| Crystal | Space group | Method | n_max − n_min | Refr. index | experimental value |
|---|---|---|---|---|---|
| orthorhombic CaPb₃Se₄ | Cmmm | HSEsol, of the electrons alone, at long wavelengths | 0.066 | 3.522 | - |
| FeO | C2/c | HSE06, on the structure from r2SCAN+U, of the electrons alone, at long wavelengths | 0.060 | 2.213 | FeO (Fm-3m): refractive index 2.32 (at 589 nm, approximate value) |
| copper(II) molybdate-III | - | HSE06, on the structure from r2SCAN+U, of the electrons alone, at long wavelengths | 0.286 | 2.292 | - |
| YInSe3 | R3m | r2SCAN, of the electrons alone, at long wavelengths | 0.010 | 2.632 | - |
| orthorhombic Ag₂GeS₄Sr | I222 | r2SCAN, of the electrons alone, at long wavelengths | 0.244 | 2.465 | - |
| monoclinic HfMgNa₂O₁₂P₂S | Cc | PBE0, of the electrons alone, at long wavelengths | 0.012 | 1.569 | - |
| rhombohedral Lu₆O₁₂W | R3̄ | r2SCAN, of the electrons alone, at long wavelengths | 0.046 | 2.092 | - |
| monoclinic B₂O₅SrZn | C2 | r2SCANh, of the electrons alone, at long wavelengths | 0.108 | 1.670 | - |
| tetragonal sodium hexafluorostannate | P4₂/mnm | r2SCAN0, of the electrons alone, at long wavelengths | 0.009 | 1.350 | - |
| hexagonal AgO₂Y | P6₃/mmc | HSEsol, of the electrons alone, at long wavelengths | 0.072 | 2.076 | - |
| tetragonal indium sulphide | I4₁md | r2SCAN, of the electrons alone, at long wavelengths | 0.033 | 2.107 | In2S3 (γ, P-3m1): refractive index 2.84 (300 K, Sb-doped) |
| tetragonal In₃S₆Sc | I4₁/amd | r2SCAN, of the electrons alone, at long wavelengths | 0.006 | 2.536 | - |
| GaInO₃ II | - | B3LYP, of the electrons alone, at long wavelengths | 0.029 | 1.984 | - |
| monoclinic GaK₃S₃ | P2₁/c | r2SCAN, of the electrons alone, at long wavelengths | 0.059 | 1.843 | - |
| corundum-type gallia | - | r2SCANh, of the electrons alone, at long wavelengths | 0.029 | 1.956 | Ga2O3 (R-3c): refractive index 2.01 (film, 269 nm, at 633 nm, spectroscopic ellipsometry) |
| monoclinic strontium gallate | P2₁/c | r2SCANh, of the electrons alone, at long wavelengths | 0.036 | 1.749 | - |
| chalcopyrite zinc silicon arsenide | I4̄2d | HSEsol, of the electrons alone, at long wavelengths | 0.020 | 3.211 | refractive index 3.1 (experimental value quoted from a compilation) |
| rhombohedral Br₆GdKNa₂ | R3 | HSE06, on the structure from r2SCAN+rVV10, of the electrons alone, at long wavelengths | 0.002 | 1.682 | - |
| trigonal BiCoO₆Te | P3̄1c | r2SCAN+U, of the electrons alone, at long wavelengths | 0.072 | 2.348 | - |
| rhombohedral Ba₃O₉Y₄ | R3 | HSE06, of the electrons alone, at long wavelengths | 0.010 | 1.922 | - |
| triclinic Ca₂Mo₃O₈ | P1̄ | HSE06, on the structure from r2SCAN+U, of the electrons alone, at long wavelengths | 0.484 | 2.135 | - |
| Mg2VO3 | P-3m1 | HSE06, on the structure from r2SCAN+U, of the electrons alone, at long wavelengths | 0.127 | 1.931 | - |
| monoclinic CuNiO₁₂V₄ | C2 | HSE06, on the structure from r2SCAN+U, of the electrons alone, at long wavelengths | 0.089 | 2.042 | - |
| tetragonal GeHf₃O₈ | I4̄2m | HSE06, of the electrons alone, at long wavelengths | 0.065 | 2.067 | - |
| cubic magnesium silicide | Fm3̄m | r2SCAN, of the electrons alone, at long wavelengths | 0.000 | 3.567 | refractive index 4 (at 550 nm, approximate value) |
| orthorhombic GdNaO₄Ti | Pbcm | HSE06, on the structure from r2SCAN+U, of the electrons alone, at long wavelengths | 0.086 | 1.968 | - |
| La3Ga5SnO14 | P3 | r2SCAN, of the electrons alone, at long wavelengths | 0.015 | 1.949 | - |
| orthorhombic strontium pyrotantalate | Cmcm | r2SCAN, of the electrons alone, at long wavelengths | 0.081 | 2.031 | - |
| trigonal BiMg₃Sb | P3m1 | r2SCAN, of the electrons alone, at long wavelengths | 0.246 | 3.579 | - |
| rhombohedral AlGeTe₃ | R3̄ | r2SCAN, of the electrons alone, at long wavelengths | 1.014 | 3.249 | - |
| orthorhombic Cu₂S₂Se₂SiZn | Pmn2₁ | r2SCAN, of the electrons alone, at long wavelengths | 0.164 | 2.709 | - |
| orthorhombic Ga₂O₅Pb | Cmcm | r2SCANh, of the electrons alone, at long wavelengths | 0.169 | 2.067 | - |